Simulation summary

compound; space group; method; calculated energy gap [eV]; measured
Sr₆YRh(BO₃)₆; R3̄; r2SCAN; 2.80; -
YbF3; Pnma; r2SCAN; 1.07; -
BiSbF₈; P2₁/m; r2SCAN+rVV10; 4.26; -
Ba₂SrTi₃O₉; Cmm2; r2SCAN; 2.24; -
hexagonal diamond Si; P63/mmc; r2SCAN; 0.61; band gap 1.2 eV (4-layer polytype, optical transmission)
YSc₅N₆; C2/m; r2SCAN; 0.38; -
BaFe₂P₂; I4/mmm; r2SCAN; 0.00; -
Li₂Si₃O₇; Pbcm; r2SCAN; 6.01; -